First-principles data

CdBiS2Br (C2/m), (100) surface, 19.9 Å film
functional: MACE-MPA-0+D3(BJ) (machine-learned potential)
γ_surf: 0.54 J/m^2

FePS3 (C2/m), Cl at the S position (Cl_S) (site 1 of 2), doped with 5.56% chlorine
functional: DFT-LDA
remark: doubtful: the moment doesn't fit the electron count, so bands are partly filled on this k-mesh
M_tot per cell: 22.7 μB
maximum site-projected spin moment: 3.148 μB

titanium oxide (TiO2) (Pnma), (001)-oriented surface, thickness t = 18.1 Å
functional: PBEsol+U
remark: doubtful: it includes the strain energy of another functional's geometry
γ_surf: 0.84 J/m^2
expt.: TiO2 (rutile, P42/mnm): mean surface energy 2.2 J/m² (anhydrous surface)

NbMo intermetallic (Pm-3m), (110)-oriented surface, thickness t = 6.8 Å
functional: RPBE
work function Φ: 4.06 eV

ordered Zr0.5Ti0.5O2(001) surface (P21), thickness t = 5.1 Å
functional: RPBE
conduction band minimum below the vacuum level: 1.46 eV

Li2AgSn intermetallic (Fm-3m)
functional: DFT (PBEsol)
electronic density of states near the Fermi level (within about 0.4 eV): 0.292 states/eV per atom

MgCdCl4 (C2/m)
functional: PBEsol+D3
remark: doubtful
hole conductivity effective mass (directional harmonic mean): 1.348 m0

tantalum niobium nitride (Ta2NbN3) (P-62c), Zr at the Ta position (Zr_Ta) (6-fold site), 1 in every 12 substituted
functional: DFT (r2SCAN)
substitutional energy: -1.30 eV

ordered Ge0.5Si0.5O2(100) surface (Pmn21), thickness t = 8.3 Å
functional: HSE06@PBE
ionization potential (IP): 8.29 eV

2H-InAs
functional: PET-OMAD-S (machine-learned potential)
volume: 28.3 Å3/atom
expt.: InAs (F-43m): volume 27.79 Å³/atom (diffraction)

Li2Se (Immm), neutral F interstitial, under +0.5% of biaxial strain in the (110) plane, 24-atom cell
functional: DFT (PBE)
maximum atomic displacement in the host lattice: 0.601 angstrom

tetragonal PtS(101) surface, thickness t = 12.1 Å
functional: WC
ionization potential (IP): 5.43 eV